Calculated properties

| Formula | Space group | System | Functional | Remark | Result | expt. |
|---|---|---|---|---|---|---|
| TiNi₁₅Al₄ | P4/mmm, no. 123 | biaxially strained by +1.5% in the (110) plane | LAK | - | calculated VBM–CBM gap 0.00 eV | - |
| ordered Ba₀.₅Sr₀.₅RuO₃ | Amm2, no. 38 | uniaxial [100] strain of +2.4%, laterally clamped | SevenNet-l3i5 (machine-learned potential) | - | strain energy 4.527 meV atom⁻¹; uniaxial stress (+ tensile, − compressive) 4.557 GPa | - |
| Na₂NbNO₆ | R32, no. 155 | under 10 GPa | PBEsol | - | volume strain εV -21.08 % | - |
| orthorhombic Ag₃Sn | - | - | PBEsol | - | E_form -0.05 eV atom⁻¹ | formation enthalpy = -18.8 kJ/mol (extrapolated from measurements at 327 to 427 K, at 298 K, by electromotive force measurements) |
| NbW₂MoTe₈ | Pmm2, no. 25 | - | PET-OMat-S (machine-learned potential) | doubtful: it includes the strain energy of another functional's geometry | E_form -0.22 eV atom⁻¹ | - |
| ordered PbSi₁.₅Ge₀.₅C₂ | R3m, no. 160 | - | rev-vdW-DF2 | - | atomic volume 15.4 A^3/atom | - |
| CdAl | R-3m | - | LDA | - | incompressibility 72 GPa | - |
| ordered Cs₀.₅Rb₀.₅I | P4/mmm, no. 123 | - | PBE+D3(BJ) | doubtful | hole effective mass mh* harmonically averaged over directions 0.911 m0 | - |
| SnWO₅ | I4mm, no. 107 | - | r2SCAN | - | CBM effective mass 1.33 m0 | - |
| α-CsPbBr₃ | - | - | PBEsol | - | calculated VBM–CBM gap 1.24 eV | - |
| NbSiC₂ | P3m1, no. 156 | - | PBE | - | density of states within about 0.4 eV of the Fermi energy 0.223 states/eV per atom | - |
| Hg₂PbP₂ | Cmcm, no. 63 | - | PET-OMAD-S (machine-learned potential) | without LO-TO splitting | highest Γ-point phonon frequency 465 1/cm | - |